Formula, Space group, Case, Method, Remark, Highest zone-center phonon [cm-1], measured
Sn₃AsO₄F₃, R3, -, GGA-PBEsol, without LO-TO splitting, 808, -
ScPd₅S, P4/mmm, -, GGA-PBEsol, without LO-TO splitting, 293, -
Sc₄CNO₂, I4/mmm, -, GGA-PBEsol, without LO-TO splitting, 562, -
rock-salt lead(II) selenide, Fm3̄m, -, DFT-LDA, without LO-TO splitting, 56, zone-centre TO phonon = 44 cm⁻¹ (300 K)
Zr₂Bi, I4/mmm, using the Ti₂Bi cell parameters, r²SCAN, without LO-TO splitting, 263, -
Ca₂CuO₄, I4/mmm, using the Sr₂CuO₄ cell parameters, MACE-MPA-0 (machine-learned potential), without LO-TO splitting, 462, -
Fe₈Ga, I4/mmm, -, PET-OMat-S (machine-learned potential), without LO-TO splitting, 294, -
Ti2MoAlC2, P63mc, -, PET-OMat-S (machine-learned potential), without LO-TO splitting, 653, -
Ta₂PdSi₂, Immm, using the Zr₂PdSi₂ cell parameters, GGA-PBEsol, without LO-TO splitting, 441, -
Sr₂PdLiN, P4/mmm, -, GGA-PBEsol, without LO-TO splitting, 598, -
SnSTe, P6₃mc, +1% [11̄00] uniaxial strain, rVV10, without LO-TO splitting, 247, -
BaZnAg₃, I4mm, -, GGA-PBEsol, without LO-TO splitting, 168, -
Si₃CGe₂, I4̄m2, -3.6% [110] uniaxial strain, GFN1-xTB (tight binding), without LO-TO splitting, 469, -
Rh₅Cu, P4/mmm, external pressure of 8 GPa, GGA-PBEsol, without LO-TO splitting, 275, -
Ge3Si7, Imm2, +0.5% uniaxial strain along [010], r²SCAN, without LO-TO splitting, 501, "Ge3Si7 (alloy, Fd-3m): highest zone-centre phonon = 499 cm⁻¹ (film, Raman)"
KCuCl2, R-3m, -, GGA-PBEsol, without LO-TO splitting, 423, -
Cs2Al2P2S, C2/m, "+2% biaxial strain in the (001) plane, other dimensions held", HSE, without LO-TO splitting, 421, -
ordered MnS₀.₂Se₀.₆Te₀.₂, R3m, using the Zn₅SSe₃Te cell parameters, GGA-PBEsol, without LO-TO splitting, 331, -
Ca₄GeS₅, I4, -, PET-OMAD-S (machine-learned potential), without LO-TO splitting, 251, -
Ca₂Al₂S₂Se₃, P3̄m1, -, DFT-LDA, without LO-TO splitting, 573, -
chalcopyrite silver aluminium selenide, I4̄2d, "under uniaxial strain of +2% in the [001] direction, other dimensions fixed", PET-OMat-S (machine-learned potential), without LO-TO splitting, 334, -
Sr3Lu2O5Te, P4/mmm, -, SevenNet-l3i5 (machine-learned potential), without LO-TO splitting, 673, -
AlSiTe, R3̄m, -, rVV10, without LO-TO splitting, 466, -
Sr2NbO4, I4/mmm, +1% uniaxial strain along [110], GGA-PBEsol, without LO-TO splitting, 629, -